First-principles data

Compound & Symmetry & System & Method & Remark & Result & experimental value \\
\hline
dhcp Pd & P63/mmc & - & PBEsol & - & volume per atom 14.6 Å³ per atom & Pd (Fm-3m): volume 14.75 Å³/atom (diffraction) \\
SnSi₄ & R3m, rhombohedral & -1.2% biaxial strain in the (0001) plane & PBE & - & calculated VBM–CBM gap 0.00 eV & - \\
Ge2ZrSnO6 & P4/mmm & - & AM05 & doubtful & directionally averaged hole effective mass (harmonic mean) 1.549 m₀ & - \\
Co & Fd-3m & - & r2SCAN & - & volume per atom 11.2 Å³ per atom & Co (Fm-3m): volume 11.13 Å³/atom (diffraction) \\
IrPd₃ & P6̄m2, hexagonal & - & PET-OMat-S (machine-learned potential) & - & volume per atom 15.0 Å³ per atom & - \\
TaNbO5 & P21/m & -3.6% uniaxial strain along [010], other dimensions held & HSE06@PBE & - & calculated smallest valence-to-conduction band gap at the same k-point 4.862 eV & - \\
B₃AlP₃As & P3m1, trigonal & - & PBEsol & - & arithmetic mean of the Voigt and Reuss shear moduli 90.86 GPa; VRH-averaged elastic modulus E 219.5 GPa; elastic constant C11 243.6 GPa; elastic constant C12 58.01 GPa; elastic constant C13 45.44 GPa; elastic constant C33 352.4 GPa & - \\
TiYAl₂O₆ & P3̄m1, trigonal & - & SevenNet-0 (machine-learned potential) & - & arithmetic mean of the Voigt and Reuss shear moduli 75.96 GPa; VRH-averaged elastic modulus E 199.7 GPa; elastic constant C11 243.7 GPa; elastic constant C12 130.8 GPa; elastic constant C13 147.9 GPa; elastic constant C33 282.0 GPa & - \\
Ti₂CO₂ & I4̄m2, tetragonal & at 6 GPa & PBEsol & - & ΔV/V_0 -8.833 % & - \\
CsKClI & R3m, rhombohedral & - & PBE & - & a 5.000 Å; length of lattice vector c 25.02 Å; density 3.075 g/cm³; average nearest-neighbor distance ⟨d_NN⟩ 3.447 Å; minimum first-shell coordination distance d_min of K 3.347 Å; longest center-to-vertex distance in the K coordination polyhedron 3.561 Å & - \\
Sb₂S₃ & - & nanosheet & PBE+D3(BJ) & without LO-TO splitting & highest optical phonon frequency at Γ 292 1/cm & - \\
Fe9Ga2Al & I4/mmm & - & PET-OMat-S (machine-learned potential) & - & elastic constant C44 125.0 GPa & - \\